BaMoSi2O6 (I4/m) was studied in r2SCAN+U, where its E_form equals -2.89 eV atom⁻¹.

Within a fit to the RPA's screening (on r2SCAN's bands), TlInCl2 (R-3m) is found to have a range-separation parameter of the model dielectric function of 1.14 Å⁻¹.

BaCaZr2O6 (Pmc21) was studied in DFT-HSE06, where its theoretical electronic band gap equals 5.14 eV.

Cs2P4O11 (C2) was studied in DFT-r2SCAN, where its E_form equals -2.33 eV atom⁻¹.

B2 GdCu was studied in DFT-r2SCAN, where its magnetic moment equals 0.00 μB per atom.

Within HSEsol, LiMoO2 (F-43m) is found to have a V/N of 8.7 Å^3/atom.

Within r2SCAN+rVV10, AcAlF6 (P4/nmm) is found to have an E_form of -4.11 eV atom⁻¹.

Within DFT-PBE, alpha-Cr2O3 is found to have a magnetic moment of 0.00 μB per atom.

Within DFT-r2SCAN, SrSi2O2N2 (Cmc21) is found to have an O-p weight at the VB edge of 22 %.

w-BN was studied in r2SCAN+rVV10, where its E_form equals -1.37 eV atom⁻¹. In experiments on it, the formation enthalpy is -263.2 kJ/mol, or -1.364 eV/atom (powder, 298.15 K, fluorine bomb calorimetry).

2H-AgGaO2 was studied in DFT-r2SCAN, where its mass density equals 7.27 g/cm^3, its energy relative to competing phases equals -63 meV/atom and its atomization energy per atom equals 4.27 eV atom⁻¹.

NdHfN2 (Fd-3m) was studied in DFT-PBE, where its modulus of rigidity equals 133.9 GPa and its E equals 327 GPa.